DFT results

Sr6LiMgIn4 (C2/m) by HSE03 => volume 34.8 Å³/atom
Hf3S2SeTe3 (Cm) by r2SCAN+D3(BJ) => volume 27.6 Å³/atom
ZnHgAs4 (F222) by PET-OMAD-S (machine-learned potential) => volume 23.0 Å³/atom
Pd2Sn3 (P63/mmc) by DFT (PBEsol) => elastic constant C33 172.7 GPa, elastic constant C44 39.56 GPa, Poisson's ratio (Hill average) 0.355, longitudinal speed of sound in a polycrystal 4.052 km/s, transverse speed of sound in a polycrystal 1.920 km/s, elastic Debye temperature 232.6 K
SrB2MnO6 (R-3), neutral Mn-on-Sr antisite, 40-atom cell, from the pure elements by hybrid DFT (HSE06) => defect formation energy 3.89 eV
ZrTiNi4Si12 (C2/m) by hybrid DFT (HSE06) => calculated band gap 0.00 eV
HfPd6In (P4/mmm), neutral indium-on-palladium antisite (In_Pd) (next to 4 In and 8 Pd), 32-atom supercell by SOGGA => density of states within about 0.4 eV of the Fermi level 0.206 states/eV per atom
Ba3SiO (Pnma), substitutional sulfur on the oxygen site (S_O), substitution level 1/8 by hybrid DFT (HSE06) => calculated widest gap near the Fermi level 0.899 eV, calculated gap between filled and empty levels 0.899 eV; vs measured: undoped Ba3SiO (orthorhombic inverse perovskite, Pnma): band gap = 0.62 eV (ceramic, 300 K, diffuse reflectance)